Computed values

GGA-PBEsol gives ordered Cd0.5Zn0.5S (P-4m2, #115) a cell volume per atom of 21.9 Å^3/atom. GGA-PBEsol gives bcc Mo a cell volume per atom of 15.3 Å^3/atom. In the lab, it shows a volume of 15.59 Å³/atom (diffraction). AM05 gives antiperovskite Ni3CdN ((001) biaxial strain, ε = +2%) a cell volume per atom of 11.2 Å^3/atom. Experiment gives unstrained Ni3CdN (Pm-3m) a volume of 11.40 Å³/atom (diffraction). MACE-MPA-0 (machine-learned potential) predicts that alpha-Ta has a cell volume per atom of 18.3 Å^3/atom. Measurements on Ta (Im-3m) find a volume of 18.01 Å³/atom (diffraction). PET-OMAD-S (machine-learned potential) gives tetragonal LiBO2 ((001) biaxial strain, ε = +0.75%) a cell volume per atom of 7.2 Å^3/atom. As measured, unstrained LiBO2 (P21/c) has a volume of 9.26 Å³/atom (diffraction). GGA-PBEsol predicts that As2 Cd2 Sr1 (P-3m1, #164) has a cell volume per atom of 25.1 Å^3/atom. SevenNet-l3i5 (machine-learned potential) gives C2 Ti1 W1 (P-6m2, #187) a cell volume per atom of 10.5 Å^3/atom. PET-MAD-S 1.6 (machine-learned potential) predicts that wurtzite InN (P63mc) (+1.5% biaxial strain in the (0001) plane) has a cell volume per atom of 15.8 Å^3/atom. Experiment gives unstrained InN (P63mc) a volume of 15.39 Å³/atom (diffraction). PBE+D3 gives ordered Ga0.25Al0.75Sb (I-42m, #121) a cell volume per atom of 29.9 Å^3/atom. SevenNet-l3i5 (machine-learned potential) predicts that Re1 W1 (Pm-3m, #221) has a cell volume per atom of 15.5 Å^3/atom. GGA-PBEsol predicts that Al1 Sb1 (F-43m, #216) (under 0.5 GPa pressure) has a cell volume per atom of 28.9 Å^3/atom. Measurements on Al1 Sb1 (F-43m) at ambient pressure find a volume of 28.86 Å³/atom (diffraction). PET-OMat-S (machine-learned potential) predicts that CoNiSn2 (P4/mmm) has a cell volume per atom of 16.0 Å^3/atom. PBE+D3(BJ) gives Al1 In2 P3 (I-4m2, #119) a cell volume per atom of 23.8 Å^3/atom. LDA gives AuCd-type MoPt a cell volume per atom of 14.6 Å^3/atom. GGA-PBE gives beta-PdCu a cell volume per atom of 13.7 Å^3/atom. When it is measured, the volume is 13.34 Å³/atom (diffraction). r²SCAN predicts that Al (I4/mmm) has a cell volume per atom of 15.9 Å^3/atom. When Al (Fm-3m) is measured, the volume is 16.60 Å³/atom (diffraction). GGA-PBEsol predicts that Al1 Mo1 (Cmmm, #65) has a cell volume per atom of 14.9 Å^3/atom. PET-MAD-S 1.6 (machine-learned potential) predicts that zinc-blende BP (under 20 GPa pressure) has a cell volume per atom of 10.6 Å^3/atom. In experiments on BP (F-43m) at ambient pressure, the volume is 11.68 Å³/atom (diffraction). GGA-PBEsol predicts that antifluorite Na2O (under 10 GPa pressure) has a cell volume per atom of 12.2 Å^3/atom. Experimentally, Na2O (Fm-3m) at ambient pressure has a volume of 14.25 Å³/atom (diffraction). GGA-PBE gives VMoN2 (Imm2) a cell volume per atom of 9.4 Å^3/atom. GGA-PBEsol gives hexagonal NbB2 (uniaxial strain ∥ [0001]: -0.5%) a cell volume per atom of 9.1 Å^3/atom. GGA-PBE predicts that rock-salt HfN (Fm-3m) (at 3 GPa) has a cell volume per atom of 11.5 Å^3/atom. Experimentally, HfN (Fm-3m) at ambient pressure has a volume of 11.53 Å³/atom (diffraction). rSCAN predicts that 3C-SiC (F-43m, #216) (uniaxial strain ∥ [110]: +2.4%) has a cell volume per atom of 10.5 Å^3/atom. In the lab, unstrained SiC (F-43m) shows a volume of 10.35 Å³/atom (diffraction). GFN1-xTB (tight binding) gives SiSn (Imm2) a cell volume per atom of 28.7 Å^3/atom. GGA-PBEsol gives cubic HgF2 (under 6 GPa pressure) a cell volume per atom of 13.5 Å^3/atom. Measurements on HgF2 (Fm-3m) at ambient pressure find a volume of 14.17 Å³/atom (diffraction). WC gives 2H-CuAlO2 a cell volume per atom of 10.0 Å^3/atom. In experiments on it, the volume is 9.99 Å³/atom (diffraction). r²SCAN predicts that H1 La1 (P63/mmc, #194) has a cell volume per atom of 18.2 Å^3/atom. PET-OMat-S (machine-learned potential) predicts that half-Heusler ZrNiGe has a cell volume per atom of 16.9 Å^3/atom. GGA-PBEsol predicts that fluorite-type PtGa2 (Fm-3m) has a cell volume per atom of 17.3 Å^3/atom. In experiments on PtGa2 (Fm-3m), the volume is 17.21 Å³/atom (diffraction). GGA-PBE gives L12 PdCu3 (Pm-3m, #221) a cell volume per atom of 12.9 Å^3/atom. Measurements on PdCu3 (Pm-3m) find a volume of 12.56 Å³/atom (diffraction). PET-OMat-S (machine-learned potential) gives ordered Mg0.5Zn0.5O (P-6m2, #187) (uniaxial strain ∥ [1-100]: +1%) a cell volume per atom of 11.6 Å^3/atom. PET-MAD-S 1.6 (machine-learned potential) gives Hf2 N4 Nb1 Ti1 (I-4m2, #119) a cell volume per atom of 11.0 Å^3/atom.